Computed values

At the HSE06 hybrid DFT level, MnIn$_2$Zr$_2$S$_6$ (C2/m, monoclinic) shows a theoretical min. direct gap of 1.74 eV.

At the HSE06 hybrid DFT level, C$_{14}$H$_{14}$MnN$_4$O$_4$ (Iba2, orthorhombic) shows a theoretical min. direct gap of 3.57 eV.

According to HSE06 hybrid DFT, K2AgLaCl6 (P21/c) has a theoretical min. direct gap of 5.27 eV, a theoretical electronic band gap E$_g$ with SOC included of 5.07 eV and a theoretical E$_g$^dir (with SOC) of 5.24 eV.

According to HSE06 hybrid DFT, La$_6$TcBr$_{10}$ (P$\bar{1}$, triclinic) has a theoretical min. direct gap of 0.93 eV.

According to r2SCAN meta-GGA, TlAc(SeO$_4$)$_2$ (C2/m, monoclinic) has a theoretical min. direct gap of 4.53 eV and a theoretical electronic band gap E$_g$ with SOC included of 4.44 eV.

According to HSE06 hybrid DFT, Fe$_2$InSnO$_6$ (P1, triclinic) has a theoretical min. direct gap of 1.41 eV and a theoretical electronic band gap E$_g$ with SOC included of 1.31 eV.

According to r²SCAN+rVV10, Ba$_3$Po$_2$Se (P$\bar{3}$m1, trigonal) has a theoretical min. direct gap of 2.10 eV and a theoretical electronic band gap E$_g$ with SOC included of 1.04 eV.

According to HSE06 hybrid DFT, TeO$_2$ (tellurium(IV) oxide) (Ima2, orthorhombic) has a theoretical min. direct gap of 4.03 eV, a theoretical electronic band gap E$_g$ with SOC included of 3.78 eV and a theoretical E$_g$^dir (with SOC) of 3.91 eV. In the lab, TeO2 (alpha-TeO2 (paratellurite), P41212) shows a smallest direct gap of 3.79 eV (powder, diffuse reflectance spectroscopy). In the lab, TeO2 (α, P41212) shows an optical gap of 3.75 eV.

At the GW (G₀W₀@r²SCAN) level, ordered PbZr$_{0.5}$Ti$_{0.5}$O$_3$ (P4mm, tetragonal) shows a theoretical min. direct gap of 3.92 eV, a quasi-particle pole strength at the valence band top of 0.77, a quasi-particle pole strength at the conduction band bottom of 0.74, a theoretical electronic band gap E$_g$ with SOC included of 3.41 eV and a theoretical E$_g$^dir (with SOC) of 3.90 eV.

According to HSE06 hybrid DFT, LiMn(CO3)(SO4) (P21) has a theoretical min. direct gap of 3.43 eV.

At the HSE06 hybrid DFT level, SrB$_2$S$_3$O$_{13}$ (Pnma, orthorhombic) shows a theoretical min. direct gap of 8.60 eV and a theoretical electronic band gap E$_g$ with SOC included of 8.58 eV.

According to r²SCAN+U, ScCr$_3$O$_9$ (Cc, monoclinic) has a theoretical min. direct gap of 0.77 eV.

At the HSE06 hybrid DFT level, BaAlPbH (P3m1, trigonal) shows a theoretical min. direct gap of 0.82 eV, a theoretical electronic band gap E$_g$ with SOC included of 0.43 eV and a theoretical E$_g$^dir (with SOC) of 0.43 eV.

According to HSE06 hybrid DFT, Tl$_3$Pr$_2$PmS$_6$ (C2/m, monoclinic) (remark: 4f levels left out) has a theoretical min. direct gap of 2.76 eV, a theoretical electronic band gap E$_g$ with SOC included of 2.14 eV and a theoretical E$_g$^dir (with SOC) of 2.59 eV.

At the r²SCAN+U level, Fe$_3$O$_4$ (ferrosoferric oxide) (P2$_1$, monoclinic) shows a theoretical min. direct gap of 0.60 eV.

According to r²SCAN+rVV10, Sc$_2$In$_3$PuTe$_6$ (C2/m, monoclinic) has a theoretical min. direct gap of 0.29 eV and a theoretical electronic band gap E$_g$ with SOC included of 0.17 eV.